First-principles data

compound, space group, case, measured, method, remark, result
LaO8RuSr3Zn, "Amm2, #38", -1.6% equibiaxial strain in (100), -, DFT (r2SCAN), -, largest local spin magnetic moment μ_spin 2.007 Bohr magnetons; elastic strain energy 5.531 meV per atom; mean in-plane stress σ_∥ (positive = tensile) -3.893 GPa
CsS2Tm, "R-3m, #166", "under biaxial strain of +2% in the (0001) plane, other dimensions fixed", -, DFT (PBEsol), -, largest local spin magnetic moment μ_spin 1.635 Bohr magnetons; mean in-plane stress σ_∥ (positive = tensile) 1.837 GPa
AsMnOSc, "P4/nmm, #129", moments alternating up-down-up-down, -, SCAN+rVV10, -, largest local spin magnetic moment μ_spin 3.497 Bohr magnetons
InMn4NiSe8, "F-43m, #216", -, -, hybrid DFT (HSE06), doubtful, largest local spin magnetic moment μ_spin 4.164 Bohr magnetons
Cu2GdO8Y3, "Amm2, #38", uniaxial [010] strain of -1%, -, DFT (r2SCAN), -, largest local spin magnetic moment μ_spin 6.907 Bohr magnetons; elastic strain energy 1.428 meV per atom; σ_uniaxial (tensile > 0) -3.694 GPa
FeKSe2, "C2/c, #15", -, "ordered moment = 3 μB (powder, for Fe, neutron diffraction)", AM05, -, largest local spin magnetic moment μ_spin 2.964 Bohr magnetons
CaF6Mn, "Fm-3m, #225", -, -, vdW-DF-C09, -, largest local spin magnetic moment μ_spin 2.583 Bohr magnetons
FeIr2Zn, "R-3m, #166", ↑↑↓↓ spin order, -, DFT (PBEsol), -, largest local spin magnetic moment μ_spin 2.415 Bohr magnetons